Simulation summary

Within r²SCAN, FeScGaAlN$_{4}$ (#156) is found to have a calculated band gap of 0.00 eV. Within r²SCAN, the (111) surface of V4Rh (C2/m) is found to have a specific surface energy of 2.79 J m-2. Within r²SCAN, LuAl$_{3}$O$_{6}$ (#63) is found to have a theoretical density of 6.14 g/cm3, an E$_{compound}$ − E$_{competing}$ phases of 111 meV per atom and an E$_{coh}$ of 6.58 eV/atom. Within r²SCAN, GaO (#194) is found to have a calculated min. direct gap of 1.58 eV. Within r2SCAN+rVV10, a (001)-oriented Cu$_{2}$AuAsS$_{4}$ surface (#121) is found to have a specific surface energy of 0.49 J m-2. Within HSE06, Ni$_{2}$B (#140) is found to have a B (HSE06) of 270 GPa, a shear modulus (HSE06) of 106 GPa and a Young's modulus E from the HSE06 hybrid functional of 281 GPa. Experimentally, it has a bulk modulus of 236.8 GPa (powder, high-pressure X-ray diffraction). Within r2SCAN+rVV10, Ca2SnGe5Se8 (Cmmm) is found to have a net magnetic moment μ of 0.00 μB/atom. Within r2SCAN+rVV10, WTe$_{2}$ (#157) is found to have a net magnetic moment μ of 0.00 μB/atom. Within the RPA on formation and cohesion (on r2SCAN's orbitals), MnSc$_{2}$N$_{3}$ (#12) (remark: from α-Mn) is found to have an E$_{f}$ (RPA) of -1.50 eV/atom. Within r2SCAN+rVV10, NaCl-type InSb is found to have a theoretical density of 7.08 g/cm3, an E$_{coh}$ of 2.78 eV/atom and a D(E$_{F}$) of 0.591 per eV per atom. As measured, InSb (cubic -43m, F-43m) has a density of 5770 kg/m³. As measured, InSb (zincblende, F-43m) has a cohesive energy of 2.8 eV per atom. Within r2SCAN+rVV10, Hf2PNSe (P-3m1) is found to have a theoretical density of 8.71 g/cm3, an E$_{compound}$ − E$_{competing}$ phases of 49 meV per atom, an E$_{coh}$ of 6.49 eV/atom and a D(E$_{F}$) of 0.09 per eV per atom. Within r²SCAN, Hf$_{2}$Mo$_{2}$C$_{3}$ (#12) is found to have a net magnetic moment μ of 0.00 μB/atom. Within r²SCAN, Cr$_{3}$PtN (#115) is found to have a volume per atom of 12.4 A^3/atom. Within r²SCAN, Ti$_{4}$Mn$_{6}$AlGe (#166) is found to have a calculated band gap of 0.00 eV. Within r²SCAN, CuMg$_{2}$InTe$_{4}$ (#121) is found to have a G-modulus of 17 GPa and an E of 44 GPa. Within r²SCAN, SrSnNbN$_{3}$ (#54) is found to have a theoretical density of 5.77 g/cm3, an E$_{compound}$ − E$_{competing}$ phases of 9 meV per atom and an E$_{coh}$ of 5.19 eV/atom.